Simulation summary

Compound & Space group & Case & Functional & Remark & Result & measured \\
\hline
alpha-quartz SiO2 & P3121 & - & DFT-PBE & - & E_f -2.65 eV/atom & formation enthalpy = -911 kJ/mol (α quartz, 298.15 K) \\
Mg5Ge & R32 & Zn substituting for Mg (next to 3 Ge and 9 Mg), 1 in 20 & PET-OMAD-S (machine-learned potential) & - & substitution energy 0.04 eV & - \\
theta-CuGa2 & P4/mmm & Pt substituting for Cu, under -0.75% of biaxial strain in the (001) plane, 25% Pt & WC & - & average DOS within approximately ±0.4 eV of the Fermi level 0.269 states/eV per atom & - \\
ReCoP & Pnma & (010) surface, 5.7 Å film & PET-OMat-S (machine-learned potential) & - & surface energy σ 2.25 J m⁻² & - \\
Cs2HF & R-3m & - & DFT-PBEsol & - & E_f -1.43 eV/atom & - \\
Mg3Cd3S3TeSe2 & P31m & - & DFT (LDA) & - & hole conductivity effective mass (directional harmonic mean) 0.442 m₀; Γ-point frequency of the computational cell's topmost phonon branch 348.5 cm^-1; energy relative to the composition-weighted average of MgCdSTe and MgCdSSe in their P3m1 forms -2.087 meV atom⁻¹ & - \\
P2S3 & P-1 & freestanding sheet, number of layers: 2 & PBE0@PBE & - & EA 2.83 eV & - \\
ordered Zr0.5Ti0.5N & R-3m & neutral antisite Zr on the Ti sublattice, 28-atom supercell, elemental reference states & DFT-PBEsol & doubtful: it includes the strain energy of another functional's geometry & formation energy -0.17 eV & - \\
ordered Ge0.25Si0.75 & R3m & (11-20) face, 7.8 Å layer with hydrogen surface passivation & HSE06@PBE & - & EA 3.18 eV & - \\
CdZn2S3 & R3 & P substituting for S (site 4 of 4), 1 in 12 & DFT-PBE & - & lattice parameter a 6.871 Å; cell parameter along the c axis 19.49 Å; ⟨d⟩ from the doped site to its 4 NNs 2.392 Å; lattice volume change on a per-atom basis 0.169 % & - \\
HfSnO4 & P2_1/m & - & HSE06@PBE & - & calculated energy band gap 4.38 eV & - \\
cassiterite (SnO2) & - & - & DFT-PBE & - & volume per atom 12.6 Å³ per atom & volume = 11.92 Å³/atom (diffraction) \\
BiSb3S3Te3 & Cm & - & SevenNet-0+D3(BJ) (machine-learned potential) & - & minimum optical phonon frequency ω_min at the Γ point (imaginary modes negative) 22.69 cm^-1 & - \\
Ti5CN4 & I4/m & - & DFT-PBE & - & E_f -1.59 eV/atom & - \\
CaCdF4 & P4/mmm & (101) face, 12.7 Å slab & revPBE+D3(BJ) & - & E_vac − E_VBM 7.93 eV & - \\
zinc-blende CdS & F-43m & - & DFT-r2SCAN & - & volume per atom 25.5 Å³ per atom & volume = 24.81 Å³/atom (diffraction) \\
TiP-type ZrAs & - & neutral vacancy on the Zr sublattice, As-rich environment, 32 atoms per supercell & MACE-MPA-0 (machine-learned potential) & - & formation energy 0.24 eV & - \\
YAl2InN4 & Pmmm & - & revPBE & - & E_f -0.67 eV/atom & - \\
WSeTe & P-3m1 & - & rev-vdW-DF2 & - & lattice parameter a 3.418 Å; cell parameter along the c axis 13.62 Å; density 9.410 g/cm3; average nearest-neighbor distance 2.616 Å; mean interlayer spacing ⟨d⟩ 6.810 Å & - \\
ordered RuP0.5As0.5 & Pmn2_1 & - & SevenNet-0 (machine-learned potential) & - & B0 145 GPa & - \\
ordered Sc0.25Al0.75N & P3m1 & (11-20) face, 4.8 Å slab & DFT-HSE06 & - & calculated minimum direct band gap 2.995 eV & - \\
ordered Ge0.4Si0.6 & C2/m & (110) face, 7.7 Å layer with hydrogen surface passivation & DFT-PBEsol & - & EA 3.41 eV & - \\
Cu2SnS3 & Cc & (010) surface, 11.4 Å film & DFT-PBEsol & - & surface energy σ 0.50 J m⁻² & - \\
YBiSSe2 & R3m & - & SCAN & - & calculated minimum direct band gap 1.352 eV & - \\